First-principles data

cubic ReO$_{3}$, P = 20 GPa by MACE-MPA-0 (machine-learned potential) => volume 12.7 Å³ per atom [experiment: ReO3 (Pm-3m) at ambient pressure: volume = 13.02 Å³/atom (diffraction)]
B1 HfN, P = 4.5 GPa by PBEsol => volume 11.2 Å³ per atom [experiment: HfN (Fm-3m) at ambient pressure: volume = 11.53 Å³/atom (diffraction)]
antifluorite Na$_{2}$Te, P = 6 GPa by PET-OMAD-S (machine-learned potential) => volume 26.0 Å³ per atom [experiment: Na2Te (Fm-3m) at ambient pressure: volume = 32.60 Å³/atom (diffraction)]
Nb$_{3}$Au in No. 223 by PET-OMat-S (machine-learned potential) => volume 18.0 Å³ per atom [experiment: volume = 17.66 Å³/atom (diffraction)]
nickeline (NiAs) in P63/mmc, at 5 GPa by PBEsol => volume 13.4 Å³ per atom [experiment: NiAs (P63/mmc) at ambient pressure: volume = 14.07 Å³/atom (diffraction)]
InAl2N3 in I-4m2 by PET-OMat-S+D3(BJ) (machine-learned potential) => volume 12.0 Å³ per atom
HfZrCSi in P4/mmm by LDA => volume 15.3 Å³ per atom
zincblende AlAs, -1.5% [110] uniaxial strain by PBEsol => volume 22.7 Å³ per atom [experiment: unstrained AlAs (F-43m): volume = 22.67 Å³/atom (diffraction)]
antifluorite Li2S in Fm-3m, +1.2% biaxial strain in the (111) plane by PBEsol => volume 15.4 Å³ per atom [experiment: unstrained Li2S (Fm-3m): volume = 15.62 Å³/atom (diffraction)]
normal spinel MgAl$_{2}$O$_{4}$, (001) biaxial strain, ε = -3% by PET-OMAD-S+D3(BJ) (machine-learned potential) => volume 9.1 Å³ per atom [experiment: unstrained MgAl2O4 (Fd-3m): volume = 9.87 Å³/atom (diffraction)]
SrMg$_{2}$As$_{2}$ in No. 164 by LDA => volume 23.8 Å³ per atom
B2 ScPt by PET-MAD-S 1.6 (machine-learned potential) => volume 17.7 Å³ per atom [experiment: volume = 17.48 Å³/atom (diffraction)]
zincblende CdSe, (001) biaxial strain, ε = +1.6% by PBE+D3(BJ) => volume 28.8 Å³ per atom [experiment: unstrained CdSe (P63mc): volume = 28.05 Å³/atom (diffraction)]
CaBe2N2 in I4/mcm by LAK => volume 10.6 Å³ per atom [experiment: volume = 10.64 Å³/atom (diffraction)]
hcp Cd, +1.6% [0001] uniaxial strain by PBE => volume 23.2 Å³ per atom [experiment: unstrained Cd (P63/mmc): volume = 21.59 Å³/atom (diffraction)]
L12 Pt3Sn in Pm-3m, at 4 GPa by r2SCAN => volume 16.0 Å³ per atom [experiment: Pt3Sn (Pm-3m) at ambient pressure: volume = 16.00 Å³/atom (diffraction)]
HgZnSTe in No. 160 by r2SCAN => volume 27.2 Å³ per atom
InAl$_{2}$P$_{2}$As in No. 119, (001) biaxial strain, ε = +3% by PBEsol => volume 23.4 Å³ per atom
HfZr3N4 in P4/mmm by PBE => volume 12.0 Å³ per atom
inverse perovskite Sc$_{3}$AlN by r2SCAN => volume 17.1 Å³ per atom
InAl$_{2}$PAs$_{2}$ in No. 119, (001) biaxial strain, ε = +0.75% by PET-OMat-S (machine-learned potential) => volume 24.5 Å³ per atom
wurtzite Si$_{0.5}$Ge$_{0.5}$ in No. 186 by GFN1-xTB (tight binding) => volume 23.2 Å³ per atom
PtCu in No. 194 by vdW-DF2 => volume 17.1 Å³ per atom
CdZnSe2 in P-4m2 by PBEsol => volume 25.2 Å³ per atom
alpha-GeTe in R3m, -1.6% biaxial strain in the (0001) plane by PBEsol => volume 25.8 Å³ per atom [experiment: unstrained GeTe (Fm-3m): volume = 26.81 Å³/atom (diffraction)]
TaSiC$_{2}$ in No. 156 by PBE => volume 12.5 Å³ per atom
6H-SiC in P63mc, +1.5% uniaxial strain along [0001] by PBE+D3(BJ) => volume 10.5 Å³ per atom [experiment: unstrained SiC (6-layer polytype, P63mc): volume = 10.36 Å³/atom (diffraction)]
B2 NiAl in No. 221, P = 5 GPa by r2SCAN => volume 11.4 Å³ per atom [experiment: NiAl (Pm-3m) at ambient pressure: volume = 11.96 Å³/atom (diffraction)]
rocksalt ScP in No. 225 by PBE => volume 18.8 Å³ per atom [experiment: volume = 18.74 Å³/atom (diffraction)]
GaAlP2 in P-4m2 by PET-OMAD-S (machine-learned potential) => volume 20.3 Å³ per atom
rocksalt CsH by PBE+D4 => volume 31.5 Å³ per atom [experiment: volume = 32.40 Å³/atom (diffraction)]
zincblende InP in No. 216 by PBEsol => volume 25.4 Å³ per atom [experiment: volume = 25.41 Å³/atom (diffraction)]